First-principles data

In the lab, GaP (F-43m) shows a volume of 20.24 Å³/atom (diffraction).
Task: estimate the LDA result for wurtzite GaP [P63mc, no. 186].
Answer: atomic volume 19.6 Å³ per atom

Q: What does r2SCAN give for Mg3BeH4F4 [C2, no. 5]?
A: The atomic volume is 18.3 Å³ per atom.

As measured, BaFeO3 (R3m) has a volume of 13.08 Å³/atom (293 K, diffraction).
Task: estimate the PET-OMat-S (machine-learned potential) result for cubic BaFeO3 [Pm-3m].
Answer: atomic volume 13.1 Å³ per atom

Task: estimate the HSEsol+SOC result for Ta3W [Immm, no. 71].
Answer: atomic volume 17.1 Å³ per atom

Measurements on unstrained NiGe (Pnma) find a volume of 13.40 Å³/atom (diffraction).
Task: estimate the WC result for orthorhombic NiGe [Pnma, no. 62] (biaxially strained by -1% in the (001) plane).
Answer: atomic volume 13.1 Å³ per atom

Q: What does optB86b-vdW give for CaMg2Se3 [Immm]?
A: The atomic volume is 22.3 Å³ per atom.

Q: What does PET-OMAD-S (machine-learned potential) give for ordered PbSe0.6Te0.4 [C2/m, no. 12]?
A: The atomic volume is 30.4 Å³ per atom.

Q: What does Stillinger-Weber (force field) give for Zn7S3Te4 [Imm2]?
A: The atomic volume is 24.7 Å³ per atom.

As measured, NbTe2 (C2/m) has a volume of 26.20 Å³/atom (diffraction).
Task: estimate the SCAN+rVV10 result for NbTe2 [P63/mmc, no. 194].
Answer: atomic volume 26.3 Å³ per atom

Task: estimate the HSE06 result for ordered Sc2P0.5As0.5Bi [P2/m, no. 10] (under 0.5 GPa).
Answer: atomic volume 22.8 Å³ per atom

Task: estimate the r2SCAN+SOC result for HfWGeSi3 [P4mm, no. 99].
Answer: atomic volume 15.0 Å³ per atom

Task: estimate the PET-MAD-S 1.6 (machine-learned potential) result for CaCAs2 [R-3m, no. 166].
Answer: atomic volume 29.3 Å³ per atom

Q: What does PBEsol give for Cs2PdClBr3 [Amm2, no. 38]?
A: The atomic volume is 39.4 Å³ per atom.

Q: What does r2SCAN+rVV10 give for CoSi [Immm]?
A: The atomic volume is 11.4 Å³ per atom.

Task: estimate the r2SCAN result for ordered Cd0.4Hg0.6S0.2Te0.8 [Cm, no. 8] (uniaxially strained by -0.8% along [010]).
Answer: atomic volume 33.2 Å³ per atom

Q: What does MS-PBEl give for GaAl2N3 [P-3m1, no. 164] (under 2 GPa)?
A: The atomic volume is 8.7 Å³ per atom.